Computed values

HfTaN2 (space group I41/amd) was studied in r²SCAN+rVV10, where its E_form equals -1.51 eV atom⁻¹.
Mg2InN (space group R-3m) was studied in HSE, where its B0 equals 65 GPa.
Within GGA-PBEsol, Pb3SnS3Se (space group R3m) is found to have a G_VRH of 32.08 GPa, a VRH-averaged elastic modulus E of 81.15 GPa, a second-order elastic constant C11 of 98.75 GPa, a second-order elastic constant C12 of 29.74 GPa, a second-order elastic constant C13 of 44.55 GPa and a second-order elastic constant C33 of 81.97 GPa.
Al3GaO4 (space group C2) was studied in GGA-PBEsol (remark: doubtful), where its average electron effective mass equals 0.86 m0.
Within GGA-PBEsol, HfAgIn (space group P63/mmc) (on the lattice of HfPdIn) is found to have a phonon contribution to the basal-plane electrical resistivity at 300 K of 58.78 μΩ cm, a ρph(300 K) along c of 9.278 μΩ cm, an electron-phonon coupling parameter of 0.459 and an electron mean free path (EMFP) at 300 K of 5.235 nm.
Within DFT-LDA, Heusler Co2MnGa (space group Fm-3m) (+1.5% uniaxial strain along [111]) is found to have a D(E) averaged from about 0.2 eV below to about 0.2 eV above EF of 0.530 states/eV per atom, a mean Fermi speed of 1.814 10⁵ m/s, a near-EF spin polarization of 84.29 %, a maximum spin magnetic moment on a single atom of 2.520 Bohr magnetons, an energy difference ΔE with respect to the unstrained lattice of 2.828 meV atom⁻¹ and a uniaxial normal stress (compression negative) of 5.647 GPa. Experiment gives unstrained Co2MnGa (L21, Fm-3m) an ordered moment of 3 μB (for Mn).
CsKNa2Se2 (space group P4mm) (with the lattice vectors of CsKNa2S2) was studied in DD-RSH-CAM, where its computed lowest direct bandgap equals 4.122 eV.
Nb2TiMo2 (space group I4/mmm) was studied in vdW-DF-cx, where its D(E) averaged from about 0.2 eV below to about 0.2 eV above EF equals 1.223 states/eV per atom.
InAlPSb (space group Pmm2) (pressure: 6 GPa) was studied in r²SCAN, where its a equals 4.101 Å, its length of lattice vector b equals 4.176 Å, its c equals 5.869 Å, its mass density equals 4.866 g/cm3, its average nearest-neighbour interatomic distance equals 2.459 Å and its min. Sb–1NN distance equals 2.572 Å.
CdHfN2 (space group I41/amd) was studied in GGA-PBEsol, where its lowest Γ-point phonon frequency excluding acoustic modes (imaginary reported as negative) equals -49.77 cm^-1.
Within GGA-PBEsol, Sc2CrS4 (space group C2/m) is found to have a lowest Γ-point phonon frequency excluding acoustic modes (imaginary reported as negative) of 121.0 cm^-1.
BaTiP2 (space group R-3m) (with the lattice vectors of BaZrP2) was studied in PET-OMat-S (machine-learned potential), where its lowest Γ-point phonon frequency excluding acoustic modes (imaginary reported as negative) equals 82.66 cm^-1.
Within r²SCAN+rVV10, Zr6CN5 (space group P4/mmm) is found to have an atomic volume of 12.2 Å³/atom.
Nb3B4 (space group Immm) was studied in r²SCAN, where its atomic volume equals 10.5 Å³/atom. Experimentally, Nb3B4 (Immm) has a volume of 10.97 Å³/atom (diffraction).
Within GGA-PBEsol, AgInC4N4 (space group P-43m) is found to have a νH of 0.466, a longitudinal sound velocity vl (polycrystalline) of 4.084 km s⁻¹, a transverse sound velocity vt of the polycrystalline aggregate of 1.033 km s⁻¹ and a ΘD (elastic) of 119.4 K.
Ti3Te (space group Pm-3m) was studied in r²SCAN+rVV10 (remark: doubtful: it includes the strain energy of another functional's geometry), where its E_form equals -0.35 eV atom⁻¹.